First-principles data

YFe2 [P6_3/mmc] | PBEsol | unit-cell edge length a 5.060 Å | cell parameter along the c axis 8.217 Å | mass density 7.312 g/cm3 | mean distance to the closest neighbouring atom 2.654 Å | smallest first-neighbour distance of yttrium 2.959 Å | d_max from Y to its first coordination shell 3.094 Å
cubic GeTe [Fm-3m] | PBEsol | unit-cell edge length a 5.905 Å | mass density 6.461 g/cm3 | mean distance to the closest neighbouring atom 2.952 Å | smallest first-neighbour distance of germanium 2.952 Å | d_max from Ge to its first coordination shell 2.952 Å [expt.: a = 6.01 Å (rocksalt), density = 6.19 g/cm³ (β, cubic)]
Na6CS [Pmmm], at a pressure of 1.5 GPa | PBEsol | unit-cell edge length a 4.728 Å | unit-cell parameter b 5.096 Å | cell parameter along the c axis 8.175 Å | mass density 1.535 g/cm3 | mean distance to the closest neighbouring atom 2.530 Å | smallest first-neighbour distance of sodium 2.473 Å
TaWAl6 [P4/mmm] | PBEsol | unit-cell edge length a 3.821 Å | cell parameter along the c axis 8.356 Å | mass density 7.170 g/cm3 | mean distance to the closest neighbouring atom 2.702 Å
ordered PdGe0.5Si0.5 [C222] | PBEsol | unit-cell edge length a 3.065 Å | unit-cell parameter b 8.223 Å | cell parameter along the c axis 4.798 Å | mass density 8.611 g/cm3 | mean distance to the closest neighbouring atom 2.493 Å
FeNi2 [Cmmm], (100) in-plane biaxial strain of -0.75% | PBE | unit-cell edge length a 3.566 Å | unit-cell parameter b 10.59 Å | cell parameter along the c axis 3.531 Å | mass density 8.631 g/cm3 | mean distance to the closest neighbouring atom 2.490 Å | smallest first-neighbour distance of iron 2.486 Å [expt.: unstrained FeNi2 (awaruite, Pm-3m): density = 8.1 g/cm³ (natural mineral, specific gravity, minor Co, S and SiO2)]
CuBiS2 [Pnma], -3% [100] uniaxial strain | PBE | unit-cell edge length a 6.105 Å | unit-cell parameter b 3.967 Å | cell parameter along the c axis 14.67 Å | mass density 6.294 g/cm3 | mean distance to the closest neighbouring atom 2.380 Å | smallest first-neighbour distance of bismuth 2.590 Å [expt.: CuBiS2 (Pnma): a = 6.141, b = 3.919, c = 14.524 Å (powder X-ray diffraction with Si standard, on the paper's own axes); unstrained CuBiS2 (emplectite, Pnma): density = 6.38 g/cm³ (298 K, specific gravity)]
CsW3O9 [P6/mmm], at a pressure of 2.5 GPa | PBEsol | unit-cell edge length a 7.388 Å | cell parameter along the c axis 3.813 Å | mass density 7.633 g/cm3 | mean distance to the closest neighbouring atom 2.017 Å | smallest first-neighbour distance of cesium 3.307 Å | d_max from Cs to its first coordination shell 4.157 Å
AgCrOF3 [P2_1] | PBE+U | unit-cell edge length a 5.513 Å | unit-cell parameter b 4.888 Å | cell parameter along the c axis 6.093 Å | angle β between the conventional lattice vectors a and c 104.8 degrees
ordered In0.75Ga0.25N [Pm], (001) in-plane biaxial strain of -1% | PBE | unit-cell edge length a 5.605 Å | unit-cell parameter b 3.450 Å | cell parameter along the c axis 6.117 Å | mass density 6.599 g/cm3 | mean distance to the closest neighbouring atom 2.069 Å | smallest first-neighbour distance of gallium 1.962 Å
ordered Zr0.5Ti0.5Ni [Pm] | PBEsol | unit-cell edge length a 3.095 Å | unit-cell parameter b 3.977 Å | cell parameter along the c axis 5.020 Å | mass density 7.196 g/cm3 | mean distance to the closest neighbouring atom 2.560 Å | angle β between the conventional lattice vectors a and c 106.6 degrees
HfSSe [P3m1], -1.5% biaxial strain in the (0001) plane | r2SCAN+D3(BJ) | unit-cell edge length a 3.628 Å | cell parameter along the c axis 24.29 Å | mass density 6.948 g/cm3 | mean distance to the closest neighbouring atom 2.576 Å | smallest first-neighbour distance of selenium 2.637 Å | d_max from Se to its first coordination shell 2.650 Å